NiRhAl2 [R3m], on the lattice of NiAgAl2 / PET-OMat-S (machine-learned potential) (remark: without LO-TO splitting) / highest zone-center phonon frequency 290 cm-1
Ga3In2P2As3 [Imm2, no. 44], biaxially strained by -1% in the (001) plane / PBEsol (remark: without LO-TO splitting) / highest zone-center phonon frequency 347 cm-1
CaLaNiCu intermetallic [Amm2, no. 38] / SevenNet-0 (machine-learned potential) (remark: without LO-TO splitting) / highest zone-center phonon frequency 157 cm-1
Ga5InP4As2 [P1, no. 1] / PET-OMat-S (machine-learned potential) (remark: without LO-TO splitting) / highest zone-center phonon frequency 357 cm-1
Zn4HgTe5 (zinc mercury telluride) [R3m, no. 160], constrained to the Cd4HgTe5 lattice / r²SCAN (remark: without LO-TO splitting) / highest zone-center phonon frequency 160 cm-1
Mg2HgI4 (magnesium mercury iodide) [R-3m, no. 166] / vdW-DF2 (remark: without LO-TO splitting) / highest zone-center phonon frequency 261 cm-1
ZrTaPt intermetallic [P4/nmm, no. 129] / r²SCAN (remark: without LO-TO splitting) / highest zone-center phonon frequency 192 cm-1
LuZrZnCd [I4/mmm] / r²SCAN (remark: without LO-TO splitting) / highest zone-center phonon frequency 193 cm-1
FeInB2O6 [R-3, no. 148], -1% [11-20] uniaxial strain / r²SCAN (remark: not the ground state; without LO-TO splitting) / highest zone-center phonon frequency 1239 cm-1
rutile germania, [001], [110] shear strain component = +1.5% / SevenNet-l3i5+D3(BJ) (machine-learned potential) (remark: without LO-TO splitting) / highest zone-center phonon frequency 813 cm-1; vs observed: unstrained GeO2 (rutile-type, P42/mnm): highest zone-centre phonon 873 cm⁻¹ (300 K, micro-Raman spectroscopy)
NiAuIn intermetallic [Imma, no. 74], uniaxial strain ∥ [010]: +3%, transverse dimensions constant / PBEsol (remark: without LO-TO splitting) / highest zone-center phonon frequency 237 cm-1
SrCd2O3 (strontium cadmium oxide) [Cmmm, no. 65], constrained to the SrCu2O3 lattice / PBEsol (remark: without LO-TO splitting) / highest zone-center phonon frequency 809 cm-1
ScLuTe2BrCl [Pmm2, no. 25], biaxially strained by -1.5% in the (001) plane / r²SCAN+D3(BJ) (remark: without LO-TO splitting) / highest zone-center phonon frequency 282 cm-1
Zn2CdHgS3Se [Amm2], +2.25% biaxial strain in the (100) plane, other dimensions held / PET-OMat-S (machine-learned potential) (remark: without LO-TO splitting) / highest zone-center phonon frequency 264 cm-1
SnHfO3 (tin hafnium oxide) [R3m, no. 160], biaxially strained by -4.5% in the (0001) plane / r²SCAN (remark: without LO-TO splitting) / highest zone-center phonon frequency 683 cm-1
LaTiPd2Zn intermetallic [I-4m2, no. 119] / r²SCAN (remark: without LO-TO splitting) / highest zone-center phonon frequency 208 cm-1
niobium metal (Nb) [Fddd, no. 70], external pressure of 6 GPa / HSE06 (remark: without LO-TO splitting) / highest zone-center phonon frequency 241 cm-1
Pb2HfZrO6 (lead hafnium zirconium oxide) [P1, no. 1], external pressure of 6 GPa / PET-OMat-S (machine-learned potential) (remark: without LO-TO splitting) / highest zone-center phonon frequency 786 cm-1
PbZnSeTe [P3m1] / r²SCAN (remark: without LO-TO splitting) / highest zone-center phonon frequency 194 cm-1
Tl2ThSnS4 [P2/m] / HSE06 (remark: without LO-TO splitting) / highest zone-center phonon frequency 289 cm-1
orthorhombic IrV / r²SCAN (remark: without LO-TO splitting) / highest zone-center phonon frequency 348 cm-1
HfCu [P4/nmm], on the lattice of HfPd / HISS (remark: without LO-TO splitting) / highest zone-center phonon frequency 161 cm-1
Ca3Mg2Cu2As4 (calcium magnesium copper arsenide) [P-3m1, no. 164] / PET-OMat-S (machine-learned potential) (remark: without LO-TO splitting) / highest zone-center phonon frequency 293 cm-1
Nb2CSi [Imm2, no. 44] / PBEsol (remark: without LO-TO splitting) / highest zone-center phonon frequency 551 cm-1